DFT results

HSE06 run on orthorhombic BeCu2Se4Sn (space group Fmm2) (remark: doubtful: it includes the strain energy of another functional's geometry) finished: E − E(I-4 ordering) = 16.81 meV per atom
r2SCAN+D3(BJ) run on rhombohedral At2GeSc2 (space group R-3m), -3% biaxial strain in the (0001) plane finished: unit-cell parameter a = 3.930 Å, c lattice constant = 31.88 Å, theoretical density = 6.805 g cm⁻³, mean NN distance = 2.841 Å, minimum distance from Ge to its nearest neighbors = 2.700 Å, longest Ge bond length in the first coordination shell = 2.700 Å
MACE-MPA-0 (machine-learned potential) run on orthorhombic B2MoNb (space group Amm2) finished: heat of formation = -0.67 eV atom⁻¹
HSE06 run on wurtzite-stannite Ag2HgSe4Sn, +3% uniaxial strain along [010] finished: calculated band gap = 0.45 eV
PET-MAD-S 1.6 (machine-learned potential) run on Cd2Be6S5Te3 (space group P3m1) finished: heat of formation = -0.70 eV atom⁻¹
PBEsol run on Mn3Ge (space group Pm-3n) finished: theoretical density = 8.846 g cm⁻³, mean NN distance = 2.299 Å, unit-cell parameter a = 4.467 Å, average nearest-neighbor distance at the 14-coordinate Mn site = 2.596 Å
PBEsol run on tetragonal CLaSi2Ta2 (space group P4/mmm) finished: heat of formation = -0.65 eV atom⁻¹
PET-OMAD-S (machine-learned potential) run on Y2NbVO8 (space group I-4m2), +1% biaxial strain in the (110) plane finished: volume per atom = 13.9 Å3/atom
LDA run on C7H5BrO2 (space group P21) finished: hole effective mass (harmonic mean over directions) = 2.442 mₑ
PBEsol run on cubic perovskite calcium ruthenium trioxide (remark: doubtful) finished: volume per atom = 11.5 Å3/atom; vs lab value: CaRuO3 (Pnma): volume 11.29 Å³/atom (diffraction)
r2SCAN run on monoclinic Al3As3Ga5N5 (space group Pm) finished: average nearest-neighbor distance at the 4-coordinate N site = 1.930 Å
PET-MAD-S 1.6 (machine-learned potential) run on tetragonal Hf2RhZn3 (space group P4mm) (remark: without LO-TO splitting) finished: maximum zone-center phonon frequency (no LO-TO splitting) = 196 cm-1
rVV10 run on monoclinic C7H6As2 (space group P2_1), on the lattice of C7H6P2 finished: electron band mass = 1.71 mₑ
vdW-DF-C09 run on cubic GaLuO3 (space group Pm-3m) (remark: without LO-TO splitting) finished: maximum zone-center phonon frequency (no LO-TO splitting) = 758 cm-1
GFN1-xTB (tight binding) run on GaB3N4 (space group Imm2), at 8 GPa finished: volume per atom = 9.1 Å3/atom
EAM (force field) run on Pt4PdNi5 (space group P4/mmm) (remark: without LO-TO splitting) finished: maximum zone-center phonon frequency (no LO-TO splitting) = 249 cm-1